Simulation summary

As measured, Cr3Ir (Pm-3n) has a = 4.678 Å (A15). With r2SCAN+D3, we obtain for cubic Cr3Ir (space group Pm-3n) a lattice parameter a of 4.688 Å.
As measured, TaV2 (Fd-3m) has a = 7.16 Å (MgCu2 type, neutron diffraction). With rVV10, we obtain for C15 Laves phase TaV2 a lattice parameter a of 7.162 Å.
As measured, ZrGeTe4 (Cmc21) has a = 3.986, b = 15.95, c = 11.021 Å (orthorhombic layered, single crystal XRD, on the paper's own axes). With r²SCAN, we obtain for orthorhombic ZrGeTe4 (space group Cmc21) a lattice parameter a of 4.032 Å, a b-axis length of 16.774 Å and a c-axis lattice parameter of 11.150 Å.
In the lab, InCl (P213) shows a = 12.37 Å (cubic). With revPBE+D3, we obtain for α-InCl (space group P213) a lattice parameter a of 12.264 Å.
With HSE06+D3, we obtain for orthorhombic Pd2Al (space group Pnma) a lattice parameter a of 5.334 Å, a b-axis length of 3.999 Å and a c-axis lattice parameter of 7.678 Å.
Experimentally, SbAs (R3m) has a = 4.066, c = 10.889 Å (single crystal, 295 K, single-crystal X-ray diffraction). Calculations on rhombohedral SbAs (space group R3m) with GGA-PBE yield a lattice parameter a of 4.109 Å and a c-axis lattice parameter of 10.972 Å.
Measurements on ScAu2 (I4/mmm) find a = 3.508, c = 8.725 Å (MoSi2 type). Calculations on ScAu2 (space group I4/mmm) with vdW-DF3-opt2 yield a lattice parameter a of 3.534 Å and a c-axis lattice parameter of 8.744 Å.
In experiments on NbFeSb (F-43m), a = 5.95 Å (half-Heusler, ceramic). Calculations on NbFeSb half-Heusler with r²SCAN yield a lattice parameter a of 5.924 Å.